Simulation summary

PBE+D3(BJ) predicts that ZrSnS4 (P2/m) has an average interlayer distance d of 5.718 Å. GLLB-SC gives MgZnSnGeN4 (P1, No. 1) a hole eff. mass (directional harmonic avg.) of 0.523 mₑ. DFT-PBE gives Ga6PNAs3Sb (Cm, No. 8) a calculated density of 5.141 g/cm³, an average nearest-neighbor distance of 2.326 Å, an a-axis length of 17.13 Å, a unit-cell parameter b of 3.955 Å, a lattice constant c of 7.937 Å and a lattice angle β of the conventional cell of 103.3 °. PET-OMAD-S+D3(BJ) (machine-learned potential) gives MoSeTe (Pmma, No. 51) an isotropic shear modulus μ (Hill approximation) of 42.25 GPa, a VRH Young's modulus of 105.1 GPa and a ν (Hill average) of 0.244. DFT-PBEsol gives TiPtSi2 (Pmn21, No. 31) a volume of 14 A^3/atom. MACE-MPA-0+D3(BJ) (machine-learned potential) gives hafnium orthosilicate (I41md, No. 109) a volume of 10 A^3/atom. When HfSiO4 (I41/amd) is measured, the volume is 10.73 Å³/atom (diffraction). DFT-PBE predicts that a (1 0 0)-oriented surface of Ga6P5As (C2, No. 5) (5.9 Å slab) has an ionization energy of 5.3 eV. HSE06@PBE gives a (11-20)-oriented surface of h-magnesia (P63/mmc, No. 194) (10.5 Å slab) a calculated Eg^dir of 4.632 eV. As measured, bulk MgO (Fm-3m) has a band gap of 7.83 eV. DFT-PBEsol gives S-phase MgCuAl2 an E_f of -0.2 eV atom⁻¹. Experiment gives it a formation enthalpy of -63.3 kJ/mol. HSE06@PBE gives the (11-20) surface of NaSnP (P63mc) (3.8 Å film) a conduction band minimum below the vacuum level of 2.9 eV. DFT-PBE predicts that a (1 0 0)-oriented surface of rutile tungsten dioxide (7.5 Å slab) has a DOS near EF (about ±0.2 eV) of 0.413 states/eV per atom. optB88-vdW gives neutral antisite molybdenum on the selenium sublattice (MoSe) in NbMoS2Se2 (P-6m2, No. 187) (24-atom host supercell, chemical potentials taken from the elemental phases) (remark: doubtful: it includes the strain energy of another functional's geometry) an E_f of 3.6 eV. vdW-DF predicts that the (110) surface of CsCl-type CoSi (Pm-3m) (7.8 Å film) has a calculated bandgap energy of 0.0 eV. DFT-PBE gives a neutral Sc-on-Ga antisite in ScGaN2 (Cm) (under +1% of biaxial strain in the (11-20) plane, 32-atom cell, from the pure elements) an E_f of -2.7 eV. DFT-PBEsol predicts that a (10-10)-oriented surface of K2HgAs (P63/mmc, No. 194) (13.5 Å slab) has an average nearest-neighbor distance of 3.057 Å, a slab thickness between the outermost nuclei of 12.19 Å and a shortest interatomic distance of 2.670 Å. DFT-PBEsol gives a (0 1 0)-oriented surface of SnSi3 (Fmm2, No. 42) (9.6 Å film with H-terminated surfaces) a nucleus-to-nucleus film thickness excluding hydrogen atoms of 8.296 Å and a shortest distance between non-H atoms of 2.356 Å.